Compound  Symmetry  System  Functional  Remark  Result  measured
SrZn3Si  I4mm, tetragonal  -  PBEsol+D3(BJ)  doubtful  electronic density of states near the Fermi level (within about 0.2 eV) 0.298 states/eV per atom  -
Al2Ir  C2/m, monoclinic  -  r2SCAN+SOC  -  electronic density of states near the Fermi level (within about 0.2 eV) 0.343 states/eV per atom  -
Ti3MoCo2  Fmm2, orthorhombic  -  r2SCAN  -  electronic density of states near the Fermi level (within about 0.2 eV) 1.215 states/eV per atom; direction-averaged Drude plasma frequency 2.259 eV; ⟨ρλ⟩ (orientational average) 16.03 10⁻¹⁶ Ω m²  -
ScAuZnAl  F-43m, cubic  -  TM  -  electronic density of states near the Fermi level (within about 0.2 eV) 0.289 states/eV per atom; mean magnitude of the group velocity on the Fermi surface 8.252 10⁵ m/s  -
anti-CdCl2-type diyttrium carbide  -  -  optPBE-vdW  -  electronic density of states near the Fermi level (within about 0.2 eV) 0.904 states/eV per atom; mean magnitude of the group velocity on the Fermi surface 2.132 10⁵ m/s  -
TaNb3AsBi3  Pmm2, orthorhombic  under uniaxial strain of +2.4% in the [010] direction, other dimensions fixed  HISS  -  electronic density of states near the Fermi level (within about 0.2 eV) 0.201 states/eV per atom; ΔE vs. the undeformed cell 8.140 meV per atom; stress along the uniaxial loading direction (positive for tension) 5.076 GPa  -
LaIrAu  P-6m2, hexagonal  -  HSE06  -  electronic density of states near the Fermi level (within about 0.2 eV) 0.732 states/eV per atom; mean magnitude of the group velocity on the Fermi surface 3.509 10⁵ m/s  -
MoRu2Cu  P4/mmm, tetragonal  -  r2SCAN  -  electronic density of states near the Fermi level (within about 0.2 eV) 0.590 states/eV per atom; mean magnitude of the group velocity on the Fermi surface 3.714 10⁵ m/s; direction-averaged Drude plasma frequency 4.388 eV; free-carrier plasma energy in the ab plane 4.860 eV; Drude ħω_p (c-axis component) 3.247 eV; ⟨ρλ⟩ (orientational average) 12.11 10⁻¹⁶ Ω m²  -
lutetium nickel borocarbide  I4/mmm, tetragonal  under uniaxial strain of +1.5% in the [001] direction, other dimensions fixed  PBEsol  -  electronic density of states near the Fermi level (within about 0.2 eV) 0.513 states/eV per atom; direction-averaged Drude plasma frequency 4.661 eV; free-carrier plasma energy in the ab plane 4.682 eV; Drude ħω_p (c-axis component) 4.620 eV; ⟨ρλ⟩ (orientational average) 9.627 10⁻¹⁶ Ω m²; basal-plane ρλ 9.721 10⁻¹⁶ Ω m²  LuNi2B2C (I4/mmm): plasma energy 3.3 eV (in the basal plane, at room temperature, by infrared reflectance, on a single crystal); unstrained LuNi2B2C (I4/mmm): plasma energy 4 eV (single crystal)
TaTiSi  P-62m, hexagonal  -  PBEsol  -  electronic density of states near the Fermi level (within about 0.2 eV) 0.839 states/eV per atom; G_VRH 99.26 GPa; Young's modulus (Voigt–Reuss–Hill average) 253.8 GPa; C11 317.9 GPa; C12 120.8 GPa; C13 143.6 GPa  -
La2AlSi  Amm2  -  BEEF-vdW  -  electronic density of states near the Fermi level (within about 0.2 eV) 0.960 states/eV per atom; mean magnitude of the group velocity on the Fermi surface 2.436 10⁵ m/s  -
Pt2Au  P-3m1, trigonal  -  AM05  -  electronic density of states near the Fermi level (within about 0.2 eV) 1.192 states/eV per atom; mean magnitude of the group velocity on the Fermi surface 4.053 10⁵ m/s; direction-averaged Drude plasma frequency 6.910 eV; free-carrier plasma energy in the ab plane 7.298 eV; Drude ħω_p (c-axis component) 6.059 eV; ⟨ρλ⟩ (orientational average) 5.684 10⁻¹⁶ Ω m²  -
CdSe  P3121  -  AM05  -  electronic density of states near the Fermi level (within about 0.2 eV) 0.013 states/eV per atom  -
TaZnAl2  I-4m2, tetragonal  -  LDA+SOC  -  electronic density of states near the Fermi level (within about 0.2 eV) 0.338 states/eV per atom; mean magnitude of the group velocity on the Fermi surface 5.361 10⁵ m/s  -
LaMg3  P6_3/mmc, hexagonal  -  HSE06  -  electronic density of states near the Fermi level (within about 0.2 eV) 0.756 states/eV per atom  -
NiSnIn  Imma, orthorhombic  -  r2SCAN+rVV10  -  electronic density of states near the Fermi level (within about 0.2 eV) 0.429 states/eV per atom  -